## hexagonal CsNdO$_{2}$ (P6$_{3}$/mmc)
HSE06 hybrid DFT results
remark: 4f levels left out
calculated E$_{g}$ (direct): 4.32 eV
calculated E$_{g}$ (with SOC): 4.21 eV

## rhombohedral Er$_{4}$F$_{21}$INa$_{3}$O$_{3}$Rb$_{7}$ (R3m)
HSE06 hybrid DFT results
remark: 4f levels left out
calculated E$_{g}$ (direct): 6.57 eV

## monoclinic Ag$_{4}$Br$_{8}$Li$_{2}$Pb (C2/m)
HSE06 hybrid DFT results
calculated E$_{g}$ (direct): 2.52 eV

## monoclinic NF$_{3}$·HF (Cm), spin-paired calculation
r2SCAN+rVV10 results
calculated E$_{g}$ (direct): 7.14 eV

## monoclinic Ba$_{3}$Nb$_{4}$O$_{26}$Si$_{4}$Ta$_{2}$ (Cm)
HSE06 hybrid DFT results
calculated E$_{g}$ (direct): 4.37 eV

## K4Ag2InAlAs4 (I222)
r2SCAN+rVV10 results
calculated E$_{g}$ (direct): 0.90 eV

## orthorhombic As$_{3}$I$_{5}$In$_{2}$Zn$_{4}$ (Amm2)
HSE06 hybrid DFT results
calculated E$_{g}$ (direct): 2.04 eV

## tetragonal Ga$_{2}$Se$_{5}$ (I4/m)
HSE06 hybrid DFT results
calculated E$_{g}$ (direct): 2.39 eV
density: 4.95 g/cm³
energy above the convex hull of competing phases: 59 meV per atom

## PtSnS (P213)
HSE06 hybrid DFT results
calculated E$_{g}$ (direct): 1.48 eV
density: 9.97 g/cm³
energy above the convex hull of competing phases: -83 meV per atom
experimental value: PtSnS (orthorhombic): density 10.06 g/cm³ (X-ray density)

## monoclinic BiCs$_{2}$LiO$_{3}$ (P2$_{1}$/m)
HSE06 hybrid DFT results
calculated E$_{g}$ (direct): 3.87 eV
calculated E$_{g}$ (with SOC): 3.85 eV
density: 4.93 g/cm³
energy above the convex hull of competing phases: 16 meV per atom

## YCu2ScTe4 (P2/m)
HSE06 hybrid DFT results
calculated E$_{g}$ (direct): 1.15 eV

## monoclinic scandium disilicate (Sc$_{2}$Si$_{2}$O$_{7}$) (P2$_{1}$/c)
HSE06 hybrid DFT results
calculated E$_{g}$ (direct): 6.89 eV

## AsO2 (Pnma)
HSE06 hybrid DFT results
calculated E$_{g}$ (direct): 5.72 eV
calculated E$_{g}$ (with SOC): 5.52 eV

## orthorhombic As$_{2}$Ge$_{2}$S$_{7}$ (Fdd2)
HSE06 hybrid DFT results
calculated E$_{g}$ (direct): 3.40 eV

## triclinic ScSe$_{2}$Te$_{2}$Y (P$\bar{1}$)
HSE06 hybrid DFT results
calculated E$_{g}$ (direct): 0.98 eV

## KCu3S2 (P-3m1)
HSE06 hybrid DFT results
calculated E$_{g}$ (direct): 2.58 eV
experimental value: KCu3S2 (C2/m): band gap 1.46 eV (powder, UV-vis absorption)

## monoclinic Ba$_{2}$Cl$_{7}$Er (P2$_{1}$/c)
HSE06 hybrid DFT results
remark: 4f levels left out
calculated E$_{g}$ (direct): 6.39 eV
calculated E$_{g}$ (with SOC): 6.27 eV

## orthorhombic Hg$_{2}$LaNaO$_{12}$Ti$_{4}$ (Imm2)
r2SCANh results
calculated E$_{g}$ (direct): 3.04 eV
calculated E$_{g}$ (with SOC): 2.98 eV
density: 6.91 g/cm³
energy above the convex hull of competing phases: 26 meV per atom

## tetragonal AgInTe$_{4}$Zn$_{2}$ (I$\bar{4}$2m)
HSE06 hybrid DFT results
calculated E$_{g}$ (direct): 1.53 eV

## TaReO6 (P1)
HSE06 hybrid DFT results
calculated E$_{g}$ (direct): 3.28 eV
calculated E$_{g}$ (with SOC): 3.24 eV

## monoclinic ordered Hf$_{0.25}$Ti$_{0.75}$O$_{2}$ (P2)
HSE06 hybrid DFT results
calculated E$_{g}$ (direct): 4.41 eV
calculated E$_{g}$ (with SOC): 4.40 eV
density: 5.85 g/cm³
energy above the convex hull of competing phases: 38 meV per atom

## triclinic Bi$_{2}$FeMnO$_{6}$ (P1)
HSE06 hybrid DFT results
calculated E$_{g}$ (direct): 2.70 eV
density: 8.19 g/cm³
energy above the convex hull of competing phases: 41 meV per atom

## Zn2TeS (Pna21)
r2SCANh results
calculated E$_{g}$ (direct): 2.80 eV
calculated E$_{g}$ (with SOC): 2.64 eV
density: 5.08 g/cm³
energy above the convex hull of competing phases: 39 meV per atom
experimental value: ZnS0.5Te0.5 (alloy): band gap 2.36 eV

## AlSb7O19 (C2)
HSE06 hybrid DFT results
calculated E$_{g}$ (direct): 2.61 eV

## rhombohedral Ag$_{3}$NaNi$_{2}$O$_{6}$ (R$\bar{3}$c)
r2SCAN meta-GGA results
calculated E$_{g}$ (direct): 0.83 eV

## hexagonal Ga$_{3}$In$_{2}$O$_{9}$Sc (P6$_{3}$cm)
HSE06 hybrid DFT results
calculated E$_{g}$ (direct): 3.94 eV
calculated E$_{g}$ (with SOC): 3.93 eV

## rhombohedral AsCu$_{3}$Mo$_{3}$S$_{3}$ (R$\bar{3}$)
HSE06 hybrid DFT results
calculated E$_{g}$ (direct): 1.62 eV

## Ga2BP3N8 (R3)
HSE06 hybrid DFT results
calculated E$_{g}$ (direct): 5.20 eV

## tetragonal BiLiSe$_{2}$ (I4$_{1}$/amd)
HSE06 hybrid DFT results
calculated E$_{g}$ (direct): 0.99 eV

## trigonal Ir$_{2}$Li$_{2}$Mg$_{2}$Sn$_{3}$Zr$_{2}$ (P3m1), spin-paired calculation
r2SCANh results
calculated E$_{g}$ (direct): 0.86 eV
density: 7.77 g/cm³

## monoclinic lead metatantalate (PbTa$_{2}$O$_{6}$) (C2/c)
HSE06 hybrid DFT results
calculated E$_{g}$ (direct): 4.45 eV

## cubic ordered Sr$_{0.25}$Ca$_{0.75}$Cl$_{2}$ (Pm$\bar{3}$m)
HSE06 hybrid DFT results
calculated E$_{g}$ (direct): 6.31 eV